Computed values

At the r2SCAN level, wurtzite InP (P63mc) (at 3 GPa) shows a calculated Eg (direct) of 1.335 eV. As measured, InP (P63mc) has a band gap of 1.42 eV (nanostructure, 300 K, photoluminescence).

At the PET-OMat-S (machine-learned potential) level, CoMgTi4O8 (F-43m) shows a longitudinal wave speed cL in a polycrystal of 7.235 km s⁻¹, a polycrystalline shear wave velocity of 3.738 km s⁻¹ and a Debye temperature from elastic wave velocities of 558.6 K.

According to PBE, monoclinic Nb2Ta2Li3NaO12 (Cm) ((001) plane strained biaxially by +3%, remaining dimensions unchanged) has a strain-induced change in total energy of 11.56 meV atom⁻¹ and an average in-plane normal stress (+ tensile, − compressive) of 4.125 GPa.

According to PBEsol, tetrataenite (FeNi) (-0.8% [001] uniaxial strain) has an average transverse strain of 0.291 %.

At the PBE level, tetragonal Ir2WTa (P4/mmm) (remark: doubtful: it includes the strain energy of another functional's geometry) shows an E_form of -0.43 eV/atom.

At the HSE06 level, rock-salt lead selenide shows a calculated band gap of 0.88 eV. When it is measured, the band gap is 0.26 eV (rocksalt, direct).

According to r2SCAN+D3(BJ), cubic copper(II) chloride (Fm-3m) (remark: doubtful: it includes the strain energy of another functional's geometry) has an E_form of -0.21 eV/atom. Measurements on CuCl2 (C2/m) find a formation enthalpy of -217.6 kJ/mol (298 K).

According to PBE, WMoO6 (Pmm2) (+2.4% biaxial strain in the (001) plane) (remark: doubtful) has a strain-induced change in total energy of 20.86 meV atom⁻¹.

According to PBEsol, monoclinic PtGe3Se2Te2 (C2/m) has a density of 7.813 g/cm³, an average nearest-neighbor distance ⟨dNN⟩ of 2.712 Å, a cell length a of 13.13 Å, a lattice constant b of 4.006 Å, a lattice parameter c of 6.774 Å and a ∠(a, c) of the conventional cell of 99.70 deg.

According to PBEsol, trigonal Sn7Si5 (P3m1) has a mean atomic volume of 28.0 Å^3/atom.

According to PBE, HoMn4Ni8 (Fmm2) has a mean atomic volume of 12.5 Å^3/atom.

At the r2SCAN level, GaAlNP (P3m1) shows an elastic stiffness coefficient c44 of 55.35 GPa.